DFT results

crystal  space group  case  experimental value  functional  result
orthorhombic InB4Ge  Pmmm, orthorhombic  -  -  PBEsol  density of states within about 0.2 eV of the Fermi level 0.295 states/eV per atom
tetragonal hafnium titanium nitride Hf2Ti3N5  I4/mmm, tetragonal  -  -  PBEsol  formation energy -1.93 eV per atom
orthorhombic beryllium zinc chloride Be2ZnCl6  C222, orthorhombic  -  -  r²SCAN  electron effective mass 0.69 electron masses
Ni9Al3C  P4/mmm  -  -  PBE  formation energy -0.35 eV per atom
ice VIII (H2O)  I41/amd  -  volume 6.20 Å³/atom (diffraction)  CHGNet 0.3.0+D3(BJ) (machine-learned potential)  volume 6.3 Å³ per atom
cubic Ta-Li compound Ta3Li  Pm-3n, cubic  -  -  PET-OMat-S (machine-learned potential)  shear modulus (Hill average) 44.08 GPa; Young's modulus (Hill average) 119.0 GPa; elastic constant C11 262.7 GPa; elastic constant C12 67.28 GPa; elastic constant C44 24.17 GPa
trigonal hafnium niobium nitride Hf2NbN3  P-3m1, trigonal  +1.5% uniaxial strain along [0001]  -  PBEsol  calculated band gap 0.00 eV
L12 MnPt3  Pm-3m, cubic  -  ordered moment 3.6 μB (for Mn, 77 K, neutron diffraction with magnetization)  PBE  elastic constant C12 171.7 GPa; elastic constant C44 113.0 GPa; largest spin moment on one atom 3.789 μB; Poisson's ratio (Hill average) 0.315; longitudinal speed of sound in a polycrystal 4.382 km/s; transverse speed of sound in a polycrystal 2.278 km/s
molybdenum oxide MoO3  -  two-dimensional crystal  -  PBEsol  electron affinity 6.82 eV
monoclinic Hf2Nb3CN4  Cm, monoclinic  +4.5% shear strain between [001] and [010]  -  PET-MAD-S 1.6 (machine-learned potential)  energy relative to the unstrained cell 13.35 meV/atom; shear stress 8.272 GPa
monoclinic hafnium molybdenum telluride HfMoTe4  Pm, monoclinic  -  -  PBE  density of states within about 0.4 eV of the Fermi level 0.426 states/eV per atom
Si2SbAsTe5  P3m1  P3m1 order with 10% unlike pairs  -  rev-vdW-DF2  volume 27.5 Å³ per atom